DFT results

formula, symmetry, case, theory, remark, result, lab value
Al on Si's site in a stack of amorphous SiO2 between TaN(001) electrodes with 4.0 more O per nm², -, "interface 1, 2.4 Å from the electrode's outermost plane, site with 4 O neighbours, 8.0×10¹³ per cm²", r²SCAN, one site in one model; the defect moves or rebonds away from this site; includes another atom's leaving its site, "electron transfer to the electrode from the defect (QTAIM/Bader), number of electrons -0.26; shortest bond distance from the Al atom, to a neighboring O 1.7 Å; net Bader charge of the Al atom 2.61 e", -
"a 2-atom Sb cluster on Si(111), with one CH3 on each top Si atom", -, lowest flat-lying form, r2SCAN+rVV10, -, "minimum intra-cluster Sb-Sb bond length 2.48 Å; closest contact with a surface H atom 3.29 Å; cluster charge by Bader (QTAIM) partitioning 0.02 e; net Hirshfeld spin moment of the cluster 0.0 Bohr magnetons; E_adh (vs. isolated cluster at its as-adsorbed geometry, positive if bound) 0.25 eV", -
the gas-phase silylation IrH(CO)4 + SiH4 → Ir(SiH3)(CO)4 + H2, -, -, PBE0-D3(BJ)//ωB97X-D3(BJ), not checked against measurements, singlet TS enthalpy relative to isolated reactants (T = 298 K) 215.6 kJ mol⁻¹, -
OH-terminated α-cristobalite SiO2(101) (4.9 single silanols/nm²), -, "etch step (*CH2)(*O)2SiF + HF(g) + H2O(g) → (*O)2SiF2 + *CH3 + H2O(g) (HF breaking the Si-C back bond, with H2O as the proton's relay; CH2 in place of one of the site's O neighbours), lateral cell area of 1.63 nm²", ωB97M-V//r2SCAN+rVV10 with a CCSD(T) cluster correction, not checked against measurements, "E_coads of both molecules before reaction (negative if bound) -1.15 eV; energy of reaction between the separated reactants and the separated products -0.52 eV; reaction energy with products still adsorbed, relative to the separated reactants -1.05 eV; desorption energy of the product molecule 0.53 eV", -
a-InGaZnO4, -, "O atom (bonded to 2 In and 2 Ga; 3.67 Å from the defect) at an O vacancy holding one H (charge +1; as H on metal; the missing O was bonded to 3 In and 1 Zn; nearest metals Zn at 1.9 Å, In at 2.0 Å, In at 2.4 Å, In at 2.4 Å and Ga at 3.5 Å)", LAK on r2SCAN geometries, such values missed their lab check; a learned potential made the glass, ¹⁷O quadrupole coupling C_Q (eQV_zz/h) -1.89 MHz, -
Co-atom interstitial in amorphous SiCN:H film material with hydrogen concentration of 39 at.%, -, mean over the most stable site of each cell, HSE06 on r2SCAN geometries, not checked against measurements; the glass is a bond-switching model; this method may prefer other sites; charge or spin leaves the guest in some cells; an electronic state is unsure; inside a band, transition level ε(+3/+2) measured from the VBM -1.00 eV, -
"slab model of the orthorhombic Pca21 HfO2 (010) surface (free-standing, 6 cation layers)", -, "P ∥ c, 1 HF(ads) per face, 26 Å² cell", r2SCAN+rVV10, not checked against measurements, average bond length d_avg between surface OH and its 2 coordinating cations 2.09 Å; mean Bader charge of surface μ_2-OH -0.64 e, -
anatase TiO2 with 1 N for O and 1 F for O in 8 formula units, -, "lowest arrangement found, stress-free, space group Cmm2, the ideal anatase cell's axes a ≤ b, single domain at 0 K and fixed strain", DFT-LDA, the same calculation in r2SCAN+rVV10 missed its lab check, relative permittivity εr in the b direction from the D–E chord between ±1 MV/cm 54.2; induced dipole moment per unit volume along b in a 1 MV/cm field 4.71 μC cm⁻²; stored energy density U under an electric field of 1 MV/cm along b 2.35 J/cm³, -
gaseous GaCl2(NEtMe)⁺, -, "doublet, cation of: dichloro(ethylmethylamido)gallium", ωB97X-D3(BJ), -, Ga Hirshfeld charge 0.63 e; Hirshfeld charge on each Cl atom -0.09 e; stockholder (Hirshfeld) charge on the ethyl(methyl)amido ligand 0.54 e; Hirshfeld ρs(Ga) 0.04; spin population (Hirshfeld) of each chlorine atom 0.00; spin population on the NMeEt fragment from Hirshfeld analysis 0.96, -
am-Al2O3 with a surface OH concentration of 7.2 per nm², -, "Si atom (in a molecule with no bond to the surface; bonded to 3 C and Cl) of intact adsorbed SiMe3Cl, adsorbate coverage of 0.90 per nm²", HSE06 ΔSCF on r2SCAN+rVV10 geometries, "not checked against measurements; one small patch, and a learned potential made the glass; the surface is metastable, as it has a lower form; at best metastable, as a reacted form is lower", Si 2p3/2 CLS (ref.: Si bonded to 3 C and 1 Cl in gas-phase TMSCl) -0.79 eV, -
the gas-phase dissociative ionization e⁻ + SiHFBrI → SiHBrI + F⁺ + 2 e⁻, -, -, CCSD(T)//ωB97X-D3(BJ), not checked against measurements, thermochemical onset at 0 K 23.76 eV, -
"In-Ga-Zn oxide (amorphous, 3:1:2 metal atomic ratio)", -, "O atom (bonded to 1 In and 3 Zn; 2.71 Å from the defect) at an O vacancy (charge +2; the missing O was bonded to 1 In and 2 Zn; nearest metals Zn at 2.2 Å, In at 2.6 Å, Zn at 2.9 Å, Zn at 3.2 Å and In at 3.2 Å)", LAK on r2SCAN geometries, such values missed their lab check; a learned potential made the glass, ¹⁷O quadrupole coupling C_Q (eQV_zz/h) -2.10 MHz, -
one chlorine atom introduced into the amorphous Ta36Si14N50 structure, -, "in one cell, at the highest saddle of the easiest endless path, with nearby atoms Si 2.12, N 2.29, Ta 2.45, Ta 2.85, Ta 3.09 Å away, without zero-point energy", PBEsol on rescaled r2SCAN geometries, not checked against measurements; for H in metallic glasses such barriers are mostly above the measured ones; a learned potential made the glass, energy barrier to permeation per permeating atom measured from gas-phase Cl2 3.48 eV, -
"Gd- and F-doped o-HfO2 (Pca2₁), Gd on 3.12% of cation sites and F on 1.56% of anion sites", -, "at zero stress, single quasirandom Hf31GdO63F supercell without domain walls, tensor axes: 1 long axis, 3 along P (P = 0 in fluorite)", r2SCAN+rVV10, -, clamped-ion piezoelectric coefficient e33 0.60 C/m2; internal-strain part of the piezoelectric stress constant e33 -2.02 C/m2; C33 at fixed internal atomic coordinates 447 GPa, -
ion-pair process e⁻ + InF3(C2H4) → [InF3]⁻ + [C2H4]⁺ + e⁻ (gas phase), -, -, PBE0-D3(BJ)//ωB97X-D3(BJ), not checked against measurements, thermochemical onset at 0 K 8.48 eV, -
*CH2C(O)O → *CHC(O)O + *H over Ru(10-15), -, -, rev-vdW-DF2, not checked against measurements, reaction energy at infinite separation of the adsorbed species -0.04 eV, -
B-Ta2O5, -, "substitutional Br impurity at the O site, 4e site, 2-fold Ta coordination, ⟨d⟩ = 1.91 Å", DD-RSH-CAM, this method missed its lab check, transition level ε(+3/+1) measured from the VBM 1.65 eV; transition level ε(+3/+1) measured down from the CBM 4.00 eV; transition level ε(+1/0) measured from the VBM 5.15 eV; transition level ε(+1/0) measured down from the CBM 0.50 eV, -
Mo substituting for W adjacent to V_Se in free-standing monolayer 2H-WSe2, -, -, HSE, not checked against measurements, pair binding energy for neutral pair from neutral constituents (positive means attraction) -0.04 eV, -
zinc blende AlP, "F-43m, No. 216", "H in an interstitial position, μi = μi(pure element) for every species", r2SCAN with HSE06 band edges, not checked against measurements, "defect formation energy E^f for a mid-gap Fermi level 1.26 eV; energetically most favorable charge state, Fermi level halfway between VBM and CBM 1 e", -
thermal Mo ALD on Mo(321) with molybdocene dihydride pulsed first and CH3OH second, -, "doses: 10 Pa for 2 s then 100 Pa for 10 s, with 5 s purges", a mean-field microkinetic model on optB88-vdW//rev-vdW-DF2 (worse than guessing on published processes), "this model missed its lab check; every site acts as a step edge in the model; the precursor already loosens a ligand as it lands; the model has no sink for the precursor's carbon, so any that stays limits growth; no growth of Mo, with solid C favoured; that may be false, as this functional puts deposition too far uphill", net growth per cycle (GPC) of Mo at 200 °C 0.00 atoms/nm²; net growth per cycle (GPC) of Mo at 300 °C 0.00 atoms/nm²; net growth per cycle (GPC) of Mo at 400 °C 0.00 atoms/nm², -
the gas-phase dissociation EtCp⁻ → C5H4⁻ (SMILES [C]1C=CC=C1) + C2H5, -, parent molecule: ethylcyclopentadienyl radical, ωB97M-V//ωB97X-D3(BJ), not checked against measurements, reaction energy for dissociation at 0 K 4.41 eV, -
Zr–O bond cleavage in Zr(OH)3-OZr(OH)3 (a cluster model of ZrO2) by HF in aqueous solution, -, "plus 3 explicit H2O, etchant conc. 1 M, route beginning with attachment of the incoming group to the metal", PBE0-D3(BJ)/SMD//B3LYP-D4, "this method missed its lab check; the change with temperature is unreliable; the metal has fewer neighbors than in many solids, so may react far more easily than its film; the metal may hold too few waters; ωB97M-V's barriers on metals are below measured ones; forms with a further bridge, which can be much lower, were left out", "log₁₀(k_TST/s⁻¹) per bond (80 °C, [etchant] = 1 M) 6.0", -
the reaction SiBrCl* → SiBr* + Cl* on Si-terminated TaSi2(10-12), -, -, RPBE//rev-vdW-DF2, not checked against measurements, reaction energy at infinite separation of the adsorbed species -0.56 eV, -
gaseous WOCl2, -, name: dichlorooxotungsten, binary-encounter-Bethe (BEB) theory on Hartree-Fock orbitals with an ωB97M-V threshold, not checked against measurements; Hartree-Fock's electronic state may differ from DFT's; a ground state's spin is unsure, "k_ion (Maxwellian electrons, kBT = 2 eV) 1.8e-16 m³/s; k_ion (Maxwellian electrons, kBT = 3 eV) 1.7e-15 m³/s; k_ion (Maxwellian electrons, kBT = 5 eV) 1.3e-14 m³/s; k_ion (Maxwellian electrons, kBT = 10 eV) 7.2e-14 m³/s", -
the gas-phase reaction VCl3(NHMe) → VCl3 + NHMe, -, -, a collision-limit estimate on ωB97M(2)//PBE0-D3(BJ), not checked against measurements, "log10(k∞,max/s⁻¹) at 200 °C -14.6; log10(k∞,max/s⁻¹) at 300 °C -8.8; log10(k∞,max/s⁻¹) at 400 °C -4.7", -
atomic O adsorbed on β-Si3N4(0001) with 6.0 Cl and 6.0 NH per nm², -, "coverage 0.67 per nm², reacted: OCl (with Cl from the surface, on Si)", r2SCAN+rVV10, not checked against measurements; other products may be lower, "reactive chemisorption energy, gas-phase reference (negative = exothermic) -2.74 eV", -
scandium- and antimony-doped TiO2 anatase (1 Sc and 1 Sb in place of titanium in 8 formula units), -, "most stable configuration found, fully relaxed cell, Cm symmetry, parent anatase axes a ≤ b", r2SCAN+rVV10, not checked against measurements, lattice constant a 3.812 Å; lattice parameter b 3.815 Å; cell length c 9.723 Å; V_cell/Z 35.35 Å^3; greatest deviation of any interaxial angle from 90° 0.1 deg, -
Pt2Si, "I4/mmm, No. 139", "(103) face, outer planes as cut: Si/Pt/Pt/Si at depths of 0.0/0.4/1.3/1.8 Å, axes: 4.0 × 4.0 × 6.0 Å", optB88-vdW//rev-vdW-DF2, not checked against measurements, E_vac − EF 5.0 eV, Pt2Si (I4/mmm): work function 5.17 eV (photoemission in ultrahigh vacuum)
bare Cu(111) surface, -, "trichloro(cyclopentadienyl)hafnium adsorbed on a full inhibitor layer of butanethiol (bound by BuSH → C4H9S* + ½ H2; 6.1 per nm²), less one molecule per cell,, supercell area 1.48 nm², p_gas = 10 Pa", transition-state theory on rev-vdW-DF2//r2SCAN+rVV10, not checked against measurements; with estimated vibrations, "log10 of the fractional coverage of physisorbed or chemisorbed intact molecules in equilibrium with the gas at 250 °C, not counting reactions -9.9", -
the aqueous cleavage of the Sc-O bond of Sc(OH)F(H2O)-OSc(OH)2(H2O) (a cluster model of Sc2O3) by HCl, -, "3 further explicit waters, etchant at 1 mol/L, its parts already together, a path on which the metal first binds the new group", ωB97M-V/SMD//B3LYP-D4, "this method missed its lab check; the metal has fewer neighbors than in many solids, so may react far more easily than its film; the metal may hold too few waters; ωB97M-V's barriers on metals are below measured ones; forms with a further bridge, which can be much lower, were left out", "Gibbs free energy barrier at 25 °C (largest rise from the reactants or any preceding minimum) 61.1 kJ mol⁻¹; log10 k (Eyring, per bond, k in s⁻¹, 25 °C, 1 M preassociated etchant) 2.1", -
"surface reaction CHCHCHCHCHC_ads → CHCHCH_ads + CHCHC_ads on tetragonal MoSi2(112), Si termination", -, -, rev-vdW-DF2, -, TS bond distance of the cleaving C–C bond 2.09 Å; magnitude of the TS imaginary frequency with the slab atoms held fixed 463 cm^-1; net Bader charge on the adsorbate in the activated complex -3.41 e; zero-point vibrational energy correction to the forward reaction barrier -0.13 eV, -
reaction cyclo[C(CH3)CH2CH2CHCH]* → MeCpH* + H* on Sc/Si-terminated ScSi(010) (axes c < a < b), -, MeCpH: 1-methylcyclopentadiene, optB88-vdW//rev-vdW-DF2, "the same calculation in rev-vdW-DF2 missed its lab check; the program warned about an electronic state; the barrier may be too low, as DFT didn't follow the whole path", "forward barrier Ea,fwd, referenced to the adsorbed reactant 0.82 eV", -